DFT results

C13H13NOSe (P-1) by HSE -> theoretical band gap 3.19 eV
NiPdGe (No. 129) by HSE -> theoretical band gap 0.00 eV
FrInH4 (No. 141) by r²SCAN -> theoretical band gap 4.46 eV
Ba9La3Mg5Nb7O36 (No. 25) by r²SCAN -> theoretical band gap 3.02 eV
SrMgGa2 (No. 62) by r²SCAN -> theoretical band gap 0.00 eV
K2NaScBr6 (No. 14) by HSE -> theoretical band gap 4.78 eV
Rb4Np3PuSe8 (R-3m) by HSE -> theoretical band gap 1.46 eV
CaSc2I6 (No. 2) by HSE -> theoretical band gap 0.97 eV
AuP10 (No. 2) by HSE -> theoretical band gap 1.52 eV
HgSb4S8 (No. 15) by HSE -> theoretical band gap 1.73 eV; vs measured: band gap 1.68 eV (powder, diffuse reflectance absorption edge)
AgMnAuO4 (No. 74) by HSE -> theoretical band gap 1.32 eV
Pd15ZnBi4 (P4/mmm) by r²SCAN -> theoretical band gap 0.00 eV
Hf3CoGe3 (No. 12) by r²SCAN -> theoretical band gap 0.00 eV
K2BiPuS4 (P2/m) by HSE -> theoretical band gap 2.42 eV
Rb4Tb3BiS8 (No. 166) by r²SCAN+rVV10 (remark: 4f levels left out) -> theoretical band gap 2.63 eV
C13H11N7O3 (No. 13) by r²SCAN+rVV10 -> theoretical band gap 1.97 eV
Ba2Ca2P2O (No. 139) by HSE -> theoretical band gap 1.14 eV
LaOSe (No. 64) by HSE -> theoretical band gap 1.39 eV
Hf2MoCo3 (No. 194) by r²SCAN -> theoretical band gap 0.00 eV
Zr3Ag2Al7 (R-3m) by r²SCAN -> theoretical band gap 0.00 eV
KLiS5 (P-1) by HSE -> theoretical band gap 0.51 eV
Li2PbGeSe4 (No. 8) by HSE -> theoretical band gap 2.36 eV
C18H13Br2Cl (No. 5) by HSE -> theoretical band gap 3.63 eV
TaNb (Cmmm) by r²SCAN -> theoretical band gap 0.00 eV
FrTa(AsO4)2 (C2/m) by HSE -> theoretical band gap 4.90 eV
YAsSe (No. 62) by HSE -> theoretical band gap 0.00 eV
C9H13EuN4O9 (No. 2) by HSE -> theoretical band gap 1.69 eV
Na2Tl2OsO6 (No. 12) by HSE -> theoretical band gap 0.32 eV
Na2AgF4 (P21/c) by HSE -> theoretical band gap 3.07 eV
Cs2SrCeO4 (No. 10) by r²SCAN -> theoretical band gap 2.37 eV
TiBrCl3 (No. 31) by HSE -> theoretical band gap 4.06 eV
BaP2S6 (No. 15) by r²SCAN+rVV10 -> theoretical band gap 2.38 eV